When Nb<sub>4</sub>TaC<sub>2</sub>N<sub>3</sub> [#6] is calculated with PET-MAD-S 1.6 (machine-learned potential), the atomic volume is 11.1 A^3/atom.

We ran DFT (PBEsol) on galena (PbS) [Fm-3m] and found that its atomic volume is 25.7 A^3/atom. When it is measured, the volume is 25.98 Å³/atom (200 K, diffraction).

We ran DFT (PBE) on LuAuSn [F-43m] and found that its atomic volume is 24.6 A^3/atom. Experimentally, it has a volume of 23.58 Å³/atom (diffraction).

We ran DFT (PBEsol) on LaScTaNbO8 [Cm] and found that its atomic volume is 13.3 A^3/atom.

We ran DFT-LDA on orthorhombic perovskite BaPbO<sub>3</sub> and found that its atomic volume is 15.2 A^3/atom. In experiments on it, the volume is 15.44 Å³/atom (diffraction).

When B2 NiAl [#221] is calculated with PET-OMat-S (machine-learned potential), the atomic volume is 12.0 A^3/atom. Measurements on it find a volume of 11.96 Å³/atom (diffraction).

We ran EAM (force field) on Fe<sub>2</sub>PtPd [#47] and found that its atomic volume is 13.0 A^3/atom.

We ran rev-vdW-DF2 on FePS<sub>3</sub> [#12] and found that its atomic volume is 18.6 A^3/atom. Experiment gives it a volume of 19.57 Å³/atom (diffraction).

When Sc4COCl4 [P2/m] is calculated with DFT-LDA, the atomic volume is 16.3 A^3/atom.

We ran DFT (PBE) on ordered AlAs<sub>0.25</sub>P<sub>0.75</sub> [#215] and found that its atomic volume is 21.8 A^3/atom.

We ran DFT (PBE) on ordered Mg<sub>0.5</sub>CdZn<sub>0.5</sub>SO [#38] and found that its atomic volume is 19.6 A^3/atom.

When LaCuAl<sub>3</sub> [#107] is calculated with DFT (PBE), the atomic volume is 19.8 A^3/atom.

We ran DFT (PBE) on Li<sub>2</sub>GeO<sub>3</sub> [#36] and found that its atomic volume is 11.0 A^3/atom. As measured, it has a volume of 10.66 Å³/atom (diffraction).

When Cs2SnI6 [Fm-3m] is calculated with PET-OMat-S (machine-learned potential), the atomic volume is 48.7 A^3/atom. Measurements on it find a volume of 43.67 Å³/atom (293 K, diffraction).

We ran MACE-MPA-0 (machine-learned potential) on ordered Al<sub>0.125</sub>In<sub>0.375</sub>Ga<sub>0.5</sub>Sb [#8] and found that its atomic volume is 32.1 A^3/atom.

We ran DFT (PBE) on Te [#5] and found that its atomic volume is 34.5 A^3/atom. Experimentally, Te (P3121) has a volume of 33.99 Å³/atom (diffraction).